Relaxed structures from a DFT study of Ni on Zn's site in ZnSe (F-43m)

They can include metastable forms and reference structures, such as a clean host or a free molecule. Learned potentials proposed many of the starting structures, and made any amorphous part.

A periodic cell (NiSe27Zn26, charge +2), relaxed in HSE06 with forces of up to 0.11 eV/Å left:
54
Lattice="-8.4998 0 8.4998 0 8.4998 8.4998 -8.4998 8.4998 0" pbc="T T T"
Zn -5.687 5.716 0.032
Zn -2.819 5.594 2.811
Zn -8.478 5.717 2.813
Zn -2.865 0.084 2.85
Zn -5.579 8.399 2.92
Zn -8.511 11.305 2.856
Se -4.258 4.213 4.243
Se -7.079 7.05 4.284
Se -9.912 9.894 4.277
Zn -5.655 0.084 5.63
Zn -2.936 8.412 5.569
Zn -2.83 2.858 5.673
Zn -5.697 5.593 5.677
Zn -11.332 5.674 5.669
Zn -8.496 8.481 5.691
Zn -5.69 11.336 5.678
Se -7.126 4.162 7.1
Se -9.916 7.055 7.084
Se -4.305 7.052 7.061
Se -12.728 9.889 7.088
Se -7.096 9.914 7.08
Se -9.909 12.765 7.09
Zn -2.831 5.716 8.449
Ni -8.506 0.188 8.495
Zn -8.509 5.65 8.492
Zn -11.307 8.48 8.505
Zn -5.71 8.482 8.479
Zn -14.153 11.304 8.475
Zn -8.507 11.331 8.493
Zn -2.868 11.309 8.502
Se -9.832 15.749 9.814
Se -9.892 4.162 9.883
Se -12.711 7.048 9.924
Se -7.101 7.058 9.899
Se -15.565 9.684 9.943
Se -9.92 9.914 9.904
Se -4.288 9.893 9.895
Se -12.749 12.76 9.898
Se -7.106 12.769 9.897
Zn -5.688 5.673 11.312
Zn -8.521 8.483 11.293
Zn -11.329 11.336 11.302
Zn -5.688 11.359 11.311
Se -9.938 7.055 12.702
Se -12.76 9.944 12.74
Se -7.105 9.898 12.708
Se -9.928 12.764 12.719
Se -12.759 15.574 12.74
Se -15.593 12.763 12.763
Zn -8.514 11.308 14.125
Zn -8.543 5.717 14.171
Se -9.949 9.694 15.544
Se -12.77 12.761 15.582
Se -15.684 15.749 15.672

A periodic cell (NiSe27Zn26, charge -2), relaxed in HSE06:
54
Lattice="-8.4998 0 8.4998 0 8.4998 8.4998 -8.4998 8.4998 0" pbc="T T T"
Se -4.256 4.249 4.245
Se -7.096 7.074 4.222
Se -9.929 9.907 4.224
Zn -8.509 8.498 5.636
Zn -5.69 5.681 5.668
Zn -11.334 11.326 5.667
Se -7.091 4.219 7.073
Se -9.926 7.067 7.073
Se -4.236 7.07 7.075
Se -12.776 9.907 7.072
Se -7.088 9.909 7.075
Se -9.928 12.762 7.073
Zn -8.509 5.637 8.492
Zn -11.363 8.498 8.492
Zn -5.65 8.496 8.49
Ni -0.009 8.484 8.49
Zn -8.511 11.355 8.49
Zn -14.234 11.273 8.562
Zn -11.293 14.214 8.563
Se -15.681 9.821 9.818
Se -9.854 15.65 9.838
Se -9.928 4.218 9.91
Se -12.779 7.075 9.905
Se -7.089 7.072 9.911
Se -9.926 9.909 9.914
Se -4.244 9.909 9.914
Se -12.763 12.734 9.9
Se -7.092 12.757 9.909
Zn -11.332 5.68 11.311
Zn -14.234 8.574 11.266
Zn -16.938 11.272 11.266
Zn -11.361 11.342 11.346
Zn -5.684 11.33 11.317
Zn -14.166 14.144 11.335
Zn -8.58 14.214 11.273
Zn -11.295 16.931 11.275
Zn -8.511 8.495 11.352
Se -12.758 9.888 12.742
Se -15.6 12.734 12.737
Se -9.913 12.734 12.747
Se -12.759 15.574 12.742
Se -9.927 7.07 12.765
Se -7.087 9.909 12.756
Zn -14.156 11.341 14.139
Zn -11.354 14.142 14.146
Zn -11.284 8.575 14.217
Zn -8.583 11.27 14.215
Zn -16.938 14.214 14.207
Zn -14.226 16.931 14.205
Se -12.754 12.734 15.587
Se -15.662 15.649 15.646
Se -9.833 9.819 15.669
Zn -11.286 11.271 16.918
Zn -14.226 14.213 16.921

A periodic cell (NiSe27Zn26, charge +2, net moment 2 μB), relaxed in HSE06:
54
Lattice="-8.4998 0 8.4998 0 8.4998 8.4998 -8.4998 8.4998 0" pbc="T T T"
Zn -5.679 2.869 2.822
Zn -2.861 0.058 2.86
Zn -8.502 5.677 2.854
Se -7.081 7.081 4.247
Se -4.249 4.238 4.25
Se -9.916 9.915 4.262
Zn -5.639 0.058 5.638
Zn -8.491 2.833 5.684
Zn -2.822 2.869 5.677
Zn -11.325 5.675 5.675
Zn -5.662 5.686 5.66
Zn -8.497 8.508 5.672
Se -7.081 4.246 7.081
Se -9.914 7.076 7.085
Se -4.248 7.081 7.081
Se -12.736 9.915 7.083
Se -7.083 9.91 7.085
Se -9.903 12.769 7.096
Zn -11.316 2.833 8.51
Zn -5.682 2.835 8.488
Zn -14.145 5.677 8.499
Zn -8.5 5.68 8.5
Zn -2.854 5.678 8.5
Zn -11.328 8.508 8.502
Zn -5.672 8.508 8.497
Zn -8.5 11.344 8.5
Ni -8.496 16.89 8.503
Se -9.918 4.246 9.92
Se -12.75 7.081 9.92
Se -7.083 7.076 9.916
Se -15.637 9.858 9.86
Se -9.915 9.91 9.916
Se -4.262 9.916 9.917
Se -12.765 12.726 9.916
Se -7.095 12.769 9.904
Se -9.95 15.588 9.951
Zn -8.51 2.835 11.318
Zn -11.338 5.686 11.339
Zn -5.673 5.676 11.325
Zn -14.179 8.526 11.321
Zn -8.502 8.508 11.327
Zn -11.333 11.342 11.334
Se -7.082 9.915 12.739
Se -15.582 12.726 12.734
Se -9.917 7.082 12.753
Se -12.748 9.909 12.751
Se -9.915 12.726 12.767
Se -12.748 15.571 12.751
Zn -8.498 5.678 14.146
Zn -11.319 8.527 14.181
Zn -14.165 11.341 14.166
Se -15.546 15.587 15.549
Se -9.858 9.855 15.643
Se -12.732 12.726 15.585

A periodic cell (NiSe27Zn26, charge +2), relaxed in DD-RSH-CAM:
54
Lattice="-8.4998 0 8.4998 0 8.4998 8.4998 -8.4998 8.4998 0" pbc="T T T"
Zn -2.838 0.013 2.825
Zn -2.822 5.625 2.818
Zn -8.478 11.313 2.844
Zn -5.629 8.459 2.865
Se -4.257 4.213 4.243
Se -7.089 7.052 4.26
Se -9.92 9.895 4.256
Zn -2.887 8.463 5.621
Zn -2.83 2.842 5.671
Zn -5.695 5.624 5.669
Zn -8.505 8.496 5.669
Zn -5.679 11.347 5.668
Se -7.106 4.179 7.082
Se -9.918 7.05 7.083
Se -4.286 7.048 7.069
Se -12.747 9.89 7.08
Se -7.096 9.906 7.078
Se -9.921 12.754 7.082
Ni -8.51 0.117 8.491
Zn -8.508 5.639 8.492
Zn -14.191 5.711 8.485
Zn -2.826 5.711 8.495
Zn -11.329 8.493 8.496
Zn -5.689 8.496 8.488
Zn -14.17 11.305 8.507
Zn -2.852 11.312 8.478
Zn -8.508 11.351 8.493
Se -9.909 4.181 9.905
Se -12.731 7.046 9.917
Se -7.099 7.051 9.902
Se -9.923 9.905 9.904
Se -4.269 9.891 9.906
Se -12.756 12.742 9.891
Se -7.094 12.758 9.902
Se -9.889 15.634 9.873
Se -15.551 9.848 9.965
Zn -5.673 5.669 11.322
Zn -8.512 8.499 11.314
Zn -11.342 11.346 11.311
Zn -5.688 11.344 11.313
Zn -8.52 14.21 11.304
Se -9.925 7.056 12.724
Se -12.758 9.917 12.742
Se -7.095 9.896 12.729
Se -9.928 12.751 12.722
Se -12.76 15.575 12.74
Se -15.595 12.751 12.76
Zn -8.541 11.318 14.136
Zn -8.501 5.711 14.18
Zn -5.68 8.512 14.159
Zn -11.347 14.172 14.158
Se -9.969 9.86 15.517
Se -12.762 12.742 15.587
Se -15.628 15.634 15.612

A periodic cell (NiSe27Zn26, charge +1, net moment 3 μB), relaxed in DD-RSH-CAM:
54
Lattice="-8.4998 0 8.4998 0 8.4998 8.4998 -8.4998 8.4998 0" pbc="T T T"
Zn -5.677 2.861 2.824
Zn -2.852 0.04 2.852
Zn -8.508 5.672 2.851
Se -7.084 7.085 4.249
Se -4.25 4.244 4.25
Se -9.916 9.92 4.261
Zn -5.647 0.039 5.647
Zn -8.497 2.829 5.684
Zn -2.823 2.861 5.676
Zn -11.33 5.672 5.67
Zn -5.664 5.683 5.662
Zn -8.5 8.506 5.67
Se -7.079 4.251 7.08
Se -9.916 7.077 7.084
Se -4.249 7.084 7.085
Se -12.738 9.92 7.083
Se -7.083 9.915 7.083
Se -9.905 12.767 7.094
Zn -11.316 2.829 8.504
Zn -5.682 2.831 8.496
Zn -14.148 5.671 8.493
Zn -8.499 5.674 8.5
Zn -2.851 5.673 8.506
Zn -11.33 8.507 8.5
Zn -5.67 8.507 8.5
Zn -8.499 11.341 8.5
Ni -8.497 16.913 8.501
Se -9.918 4.252 9.92
Se -12.749 7.084 9.916
Se -7.082 7.077 9.918
Se -15.609 9.889 9.889
Se -9.916 9.915 9.917
Se -4.26 9.92 9.918
Se -12.764 12.73 9.914
Se -7.093 12.768 9.907
Se -9.956 15.568 9.958
Zn -8.503 2.831 11.317
Zn -11.336 5.683 11.337
Zn -5.668 5.672 11.331
Zn -14.175 8.523 11.324
Zn -8.499 8.507 11.329
Zn -11.335 11.34 11.335
Se -7.082 9.919 12.741
Se -15.585 12.729 12.735
Se -9.914 7.084 12.751
Se -12.748 9.91 12.751
Se -9.913 12.729 12.767
Se -12.748 15.579 12.75
Zn -8.492 5.672 14.148
Zn -11.322 8.522 14.177
Zn -14.164 11.34 14.165
Se -15.54 15.566 15.542
Se -9.887 9.887 15.613
Se -12.732 12.729 15.587

A periodic cell (NiSe27Zn26, net moment 2 μB), relaxed in DD-RSH-CAM with forces of up to 0.18 eV/Å left:
54
Lattice="-8.4998 0 8.4998 0 8.4998 8.4998 -8.4998 8.4998 0" pbc="T T T"
Zn -2.821 5.641 2.827
Zn -8.497 5.685 2.823
Zn -11.327 8.499 2.829
Zn -5.639 8.476 2.861
Zn -8.487 11.337 2.853
Se -4.247 4.235 4.252
Se -7.075 7.066 4.265
Se -9.912 9.909 4.253
Zn -2.866 8.479 5.635
Zn -5.671 0 5.672
Zn -5.673 5.641 5.678
Zn -11.337 5.677 5.663
Zn -8.496 8.498 5.67
Zn -11.328 11.332 5.671
Se -7.09 4.218 7.092
Se -9.912 7.074 7.088
Se -4.258 7.068 7.08
Se -12.746 9.909 7.086
Se -7.082 9.914 7.085
Se -9.915 12.751 7.084
Ni -8.506 0.089 8.494
Zn -14.176 5.685 8.504
Zn -8.5 5.657 8.5
Zn -2.82 5.685 8.502
Zn -11.33 8.498 8.503
Zn -5.668 8.499 8.498
Zn -14.148 11.336 8.512
Zn -8.499 11.341 8.501
Zn -2.858 11.344 8.489
Se -9.907 4.216 9.91
Se -12.734 7.066 9.926
Se -7.085 7.076 9.912
Se -9.915 9.914 9.917
Se -4.248 9.909 9.915
Se -7.08 12.748 9.92
Se -12.741 12.763 9.918
Se -9.9 15.6 9.905
Se -15.537 9.916 9.964
Zn -5.664 5.675 11.335
Zn -8.502 8.499 11.33
Zn -11.33 11.347 11.326
Zn -5.668 11.331 11.331
Se -9.92 7.07 12.742
Se -12.751 9.929 12.747
Se -7.084 9.91 12.75
Se -9.919 12.765 12.737
Se -12.75 15.585 12.75
Se -15.579 12.763 12.76
Zn -8.511 11.344 14.141
Zn -8.498 5.686 14.179
Zn -14.172 11.345 14.17
Se -9.97 9.931 15.529
Se -12.762 12.766 15.58
Se -15.593 15.599 15.6

A periodic cell (NiSe27Zn26, charge -1, net moment 1 μB), relaxed in DD-RSH-CAM:
54
Lattice="-8.4998 0 8.4998 0 8.4998 8.4998 -8.4998 8.4998 0" pbc="T T T"
Se -4.247 4.24 4.248
Se -7.072 7.071 4.24
Se -9.912 9.91 4.236
Zn -8.492 8.499 5.647
Zn -5.665 5.669 5.668
Zn -11.331 11.319 5.662
Se -7.078 4.239 7.08
Se -9.912 7.082 7.079
Se -4.235 7.072 7.075
Se -12.758 9.911 7.08
Se -7.074 9.908 7.078
Se -9.919 12.737 7.076
Ni -8.488 0.044 8.496
Zn -8.495 5.661 8.496
Zn -11.345 8.499 8.498
Zn -5.644 8.499 8.493
Zn -14.182 11.323 8.533
Zn -8.495 11.339 8.496
Zn -11.303 14.186 8.521
Se -9.911 4.239 9.914
Se -12.754 7.073 9.92
Se -7.076 7.082 9.915
Se -15.582 9.916 9.915
Se -9.915 9.909 9.917
Se -4.23 9.909 9.914
Se -7.074 12.738 9.921
Se -12.742 12.751 9.911
Se -9.886 15.582 9.889
Zn -11.328 5.667 11.326
Zn -14.183 8.534 11.311
Zn -8.498 8.499 11.345
Zn -16.96 11.325 11.314
Zn -11.337 11.342 11.338
Zn -5.66 11.318 11.33
Zn -14.151 14.17 11.338
Zn -8.521 14.186 11.305
Zn -11.294 16.963 11.296
Se -12.743 9.905 12.747
Se -15.576 12.753 12.749
Se -9.907 12.751 12.745
Se -12.745 15.596 12.749
Se -9.919 7.072 12.754
Se -7.078 9.912 12.759
Zn -11.306 8.534 14.184
Zn -14.152 11.34 14.155
Zn -8.533 11.321 14.183
Zn -16.973 14.182 14.184
Zn -11.337 14.168 14.153
Zn -14.198 16.964 14.197
Se -9.906 9.91 15.588
Se -12.745 12.752 15.582
Se -15.602 15.575 15.601
Zn -11.309 11.322 16.96
Zn -14.186 14.183 16.972

A periodic cell (NiSe27Zn26, charge -2), relaxed in DD-RSH-CAM:
54
Lattice="-8.4998 0 8.4998 0 8.4998 8.4998 -8.4998 8.4998 0" pbc="T T T"
Se -4.256 4.25 4.245
Se -7.094 7.074 4.221
Se -9.93 9.91 4.224
Zn -8.509 8.497 5.634
Zn -5.689 5.68 5.667
Zn -11.334 11.327 5.666
Se -7.089 4.22 7.07
Se -9.926 7.069 7.074
Se -4.236 7.07 7.072
Se -12.776 9.91 7.07
Se -7.088 9.91 7.075
Se -9.929 12.764 7.071
Zn -8.509 5.634 8.492
Zn -11.366 8.497 8.492
Zn -5.647 8.495 8.49
Ni -0.009 8.486 8.49
Zn -8.511 11.356 8.491
Zn -14.238 11.269 8.561
Zn -11.29 14.216 8.563
Se -15.685 9.819 9.815
Se -9.853 15.651 9.835
Se -9.93 4.219 9.912
Se -12.78 7.075 9.907
Se -7.09 7.073 9.91
Se -9.925 9.91 9.914
Se -4.244 9.912 9.916
Se -12.763 12.733 9.894
Se -7.091 12.759 9.911
Zn -11.333 5.679 11.312
Zn -14.239 8.573 11.262
Zn -16.939 11.267 11.262
Zn -11.361 11.34 11.346
Zn -5.683 11.331 11.318
Zn -14.165 14.143 11.335
Zn -8.581 14.218 11.27
Zn -11.291 16.93 11.272
Zn -8.511 8.495 11.354
Se -12.758 9.881 12.742
Se -15.606 12.733 12.737
Se -9.906 12.734 12.747
Se -12.759 15.58 12.742
Se -9.929 7.07 12.766
Se -7.085 9.912 12.757
Zn -14.155 11.34 14.139
Zn -11.354 14.141 14.146
Zn -11.279 8.574 14.222
Zn -8.582 11.265 14.22
Zn -16.937 14.217 14.21
Zn -14.229 16.93 14.209
Se -12.754 12.734 15.593
Se -15.664 15.65 15.648
Se -9.829 9.815 15.673
Zn -11.282 11.266 16.919
Zn -14.229 14.216 16.92

A periodic cell (NiSe27Zn26, charge -2), relaxed in DD-RSH-CAM:
54
Lattice="-8.4998 0 8.4998 0 8.4998 8.4998 -8.4998 8.4998 0" pbc="T T T"
Se -4.257 4.245 4.244
Se -7.089 7.068 4.229
Se -9.926 9.908 4.224
Zn -8.507 8.496 5.644
Zn -2.847 2.818 5.656
Zn -5.684 5.664 5.664
Se -7.093 4.221 7.075
Se -9.927 7.073 7.073
Se -4.245 7.065 7.068
Se -12.779 9.907 7.076
Se -7.09 9.91 7.075
Se -9.937 12.744 7.064
Ni -8.503 0.038 8.487
Zn -8.509 5.648 8.492
Zn -11.356 8.496 8.493
Zn -5.659 8.495 8.489
Zn -14.197 11.314 8.527
Zn -8.51 11.344 8.491
Zn -11.321 14.181 8.515
Se -9.927 4.222 9.908
Se -12.772 7.069 9.912
Se -7.089 7.075 9.911
Se -15.593 9.903 9.912
Se -9.926 9.91 9.911
Se -4.243 9.909 9.91
Se -12.752 12.744 9.901
Se -7.083 12.741 9.918
Se -9.904 15.578 9.888
Zn -11.337 5.665 11.317
Zn -14.194 8.52 11.307
Zn -8.512 8.494 11.342
Zn -16.976 11.315 11.305
Zn -11.351 11.331 11.335
Zn -5.673 11.32 11.329
Zn -14.171 14.155 11.329
Zn -8.533 14.18 11.303
Zn -11.316 16.962 11.296
Se -12.758 9.889 12.742
Se -15.599 12.742 12.747
Se -9.915 12.744 12.736
Se -12.757 15.581 12.741
Se -9.932 7.066 12.756
Se -7.092 9.908 12.76
Zn -14.165 11.33 14.15
Zn -11.323 8.521 14.178
Zn -8.546 11.312 14.178
Zn -16.986 14.179 14.177
Zn -11.347 14.153 14.153
Zn -14.204 16.959 14.183
Se -9.925 9.901 15.578
Se -12.763 12.743 15.584
Se -15.61 15.571 15.593
Zn -11.323 11.312 16.957
Zn -14.196 14.178 16.968

A periodic cell (NiSe27Zn26, charge +2, net moment 2 μB), relaxed in DD-RSH-CAM:
54
Lattice="-8.4998 0 8.4998 0 8.4998 8.4998 -8.4998 8.4998 0" pbc="T T T"
Zn -5.672 2.863 2.828
Zn -8.505 5.678 2.848
Zn -2.858 0.046 2.858
Se -7.083 7.081 4.249
Se -4.249 4.248 4.25
Se -9.912 9.918 4.259
Zn -5.641 0.046 5.641
Zn -8.501 2.834 5.684
Zn -2.828 2.863 5.672
Zn -11.327 5.675 5.672
Zn -5.665 5.686 5.665
Zn -8.499 8.513 5.67
Se -7.082 4.243 7.083
Se -9.914 7.075 7.085
Se -4.249 7.08 7.085
Se -12.74 9.918 7.087
Se -7.084 9.912 7.085
Se -9.912 12.757 7.088
Zn -11.316 2.835 8.5
Zn -5.683 2.835 8.501
Zn -14.15 5.677 8.495
Zn -8.499 5.678 8.5
Zn -2.848 5.679 8.505
Zn -11.329 8.513 8.501
Zn -5.67 8.513 8.499
Zn -8.5 11.35 8.5
Ni -8.496 16.901 8.5
Se -9.916 4.243 9.918
Se -12.75 7.081 9.916
Se -7.084 7.075 9.915
Se -15.623 9.876 9.876
Se -9.914 9.912 9.915
Se -4.258 9.918 9.914
Se -12.757 12.729 9.916
Se -7.087 12.757 9.913
Se -9.961 15.575 9.962
Zn -8.499 2.835 11.317
Zn -11.335 5.687 11.335
Zn -5.671 5.675 11.328
Zn -14.18 8.527 11.32
Zn -8.501 8.513 11.329
Zn -11.335 11.342 11.335
Se -7.086 9.918 12.741
Se -15.582 12.729 12.742
Se -9.915 7.08 12.751
Se -12.748 9.899 12.751
Se -9.915 12.729 12.759
Se -12.748 15.561 12.75
Zn -8.495 5.678 14.151
Zn -11.318 8.527 14.181
Zn -14.164 11.342 14.165
Se -15.535 15.572 15.537
Se -9.874 9.875 15.627
Se -12.739 12.728 15.584

A periodic cell (NiSe27Zn26, net moment 2 μB), relaxed in HSE06 with forces of up to 0.12 eV/Å left:
54
Lattice="-8.4998 0 8.4998 0 8.4998 8.4998 -8.4998 8.4998 0" pbc="T T T"
Zn -2.854 5.66 2.815
Zn -5.636 8.498 2.872
Se -4.261 4.244 4.249
Se -9.915 9.908 4.243
Se -7.087 7.08 4.25
Zn -2.856 2.824 5.657
Zn -11.329 5.668 5.664
Zn -5.684 5.666 5.666
Zn -0.023 5.674 5.666
Zn -8.505 8.507 5.666
Zn -2.833 8.487 5.662
Se -7.089 4.236 7.092
Se -9.918 7.083 7.087
Se -4.257 7.071 7.076
Se -12.765 9.906 7.083
Se -7.081 9.91 7.084
Se -9.927 12.727 7.072
Zn -5.655 2.855 8.51
Zn -8.505 5.673 8.5
Zn -2.821 5.683 8.483
Zn -11.347 8.505 8.498
Zn -5.667 8.502 8.496
Ni -16.947 8.572 8.538
Zn -8.508 11.334 8.494
Se -9.911 4.233 9.912
Se -12.762 7.075 9.911
Se -7.08 7.078 9.916
Se -9.92 9.907 9.913
Se -4.244 9.907 9.913
Se -7.085 12.74 9.91
Se -12.724 12.764 9.917
Se -9.875 15.607 9.855
Se -15.518 9.923 9.973
Zn -8.496 2.851 11.348
Zn -5.662 5.676 11.33
Zn -8.508 8.5 11.327
Zn -2.814 8.497 11.307
Zn -11.328 11.341 11.334
Zn -5.671 11.335 11.325
Zn -8.506 14.182 11.314
Se -9.928 7.064 12.729
Se -7.084 9.907 12.741
Se -12.724 9.92 12.769
Se -9.903 12.745 12.751
Se -15.573 12.763 12.767
Se -12.74 15.583 12.752
Zn -5.691 8.493 14.17
Zn -14.164 11.337 14.17
Zn -8.507 11.317 14.174
Se -9.901 9.853 15.586
Se -12.74 12.743 15.585
Se -15.643 15.608 15.611
Zn -11.317 11.312 16.987
Zn -14.188 14.176 16.981
